DFT results

WP (P-6m2) by PBE → mean atomic volume 14.7 Å³/atom; vs lab value: WP (Pnma): volume 14.39 Å³/atom (diffraction)
ScLuAl2O6 (Pmma) by PBE → mean atomic volume 9.9 Å³/atom
NiAs-type BaO (P6_3/mmc), -0.8% strain applied along the [1-100] axis by SevenNet-l3i5+D3(BJ) (machine-learned potential) → mean atomic volume 20.9 Å³/atom
Ru2CoNiSi8 (R3m) by SevenNet-l3i5 (machine-learned potential) → mean atomic volume 13.9 Å³/atom
α-CsSnI3, +1.6% strain applied along the [001] axis by PBEsol → mean atomic volume 47.3 Å³/atom; vs lab value: unstrained CsSnI3 (Pnma): volume 43.59 Å³/atom (300 K, diffraction)
Li2Mn2Nb2O9 (C2/c) by PBE+U → mean atomic volume 11.1 Å³/atom
RuCuGa4 (Pmmm), ε_biax = -0.75% in the (001) plane by MACE-MPA-0 (machine-learned potential) → mean atomic volume 15.8 Å³/atom
Hf2ZrRuN4 (Pmmm), ε_biax = -0.8% in the (001) plane by r2SCAN → mean atomic volume 11.2 Å³/atom
Zr3Sn (Fm-3m), +1.5% strain applied along the [111] axis by PBEsol → mean atomic volume 21.5 Å³/atom; vs lab value: unstrained Zr3Sn (Pm-3n): volume 22.31 Å³/atom (diffraction)
ordered AlSe0.75S0.25 (P3m1) by r²SCAN+D4 → mean atomic volume 24.2 Å³/atom
L12 Pd3Au by PBEsol → mean atomic volume 15.2 Å³/atom
Al4P2AsSb (Cm) by PBE → mean atomic volume 23.6 Å³/atom
yavapaiite-type BaGeP2O8 (C2/m), -2% uniaxial strain along [100] by CHGNet 0.3.0 (machine-learned potential) → mean atomic volume 13.5 Å³/atom; vs lab value: unstrained BaGeP2O8 (C2/m): volume 12.95 Å³/atom (293 K, diffraction)
chalcopyrite CuGaSe2 (I-42d), ε_biax = +2.4% in the (001) plane by r2SCAN → mean atomic volume 22.2 Å³/atom; vs lab value: unstrained CuGaSe2 (I-42d): volume 21.76 Å³/atom (293 K, diffraction)
ordered NiSi0.75Ge0.25 (Pm), +3% strain applied along the [100] axis by PBEsol → mean atomic volume 12.2 Å³/atom
Mo6Fe4Ni2C (Fd-3m) by PBE → mean atomic volume 12.6 Å³/atom
TaRhCo2 (P4/mmm), -0.75% biaxial strain in the (100) plane by PBEsol → mean atomic volume 12.4 Å³/atom
NbN (Fm-3m) by CHGNet 0.3.0 (machine-learned potential) (remark: doubtful: the cell's symmetry or starting geometry may have kept it from a lower structure) → mean atomic volume 11.0 Å³/atom; vs lab value: volume 10.52 Å³/atom (diffraction)
Pb2ZrSnO6 (Cm) by MACE-MPA-0 (machine-learned potential) → mean atomic volume 14.8 Å³/atom
Si4CSn3 (Pm) by r2SCAN → mean atomic volume 22.0 Å³/atom
SnSb (P6/mmm) by SCAN → mean atomic volume 27.8 Å³/atom; vs lab value: SnSb (Fm-3m): volume 28.79 Å³/atom (diffraction)
VRuO4 (Cmmm), ε_biax = +2% in the (001) plane by CHGNet 0.3.0 (machine-learned potential) (remark: doubtful: it relaxed to a cell whose proportions differ from the given one's by over 8%) → mean atomic volume 10.8 Å³/atom
W2Se3Te (P3m1), at 2 GPa by rev-vdW-DF2 → mean atomic volume 20.9 Å³/atom
Sn3GeO8 (Pmmm) by PBE → mean atomic volume 11.9 Å³/atom
PbSnSTe (P4/mmm), under an applied pressure of 1.5 GPa by MACE-MPA-0 (machine-learned potential) → mean atomic volume 29.7 Å³/atom
Cs2Pb2Br5I (Cmmm), ε_biax = +1.6% in the (010) plane by LDA → mean atomic volume 40.8 Å³/atom
Cr5B2Si (I4/mcm) by PBEsol → mean atomic volume 9.8 Å³/atom
cubic Na3Sb by r2SCAN → mean atomic volume 25.9 Å³/atom; vs lab value: Na3Sb (P63/mmc): volume 29.48 Å³/atom (diffraction)
HfZrNi6 (P-6m2), -0.5% biaxial strain in the (10-10) plane by PET-OMat-S (machine-learned potential) → mean atomic volume 12.9 Å³/atom
Ba2TiSnO6 (Pmm2), ε_biax = -0.5% in the (010) plane by rigid-ion Morse (force field) (remark: doubtful) → mean atomic volume 13.4 Å³/atom
SrCu2N2 (P2/m), ε_biax = -1.5% in the (010) plane by PBEsol → mean atomic volume 13.4 Å³/atom
GeHf5N8 (R-3m) by PET-OMat-S (machine-learned potential) → mean atomic volume 12.9 Å³/atom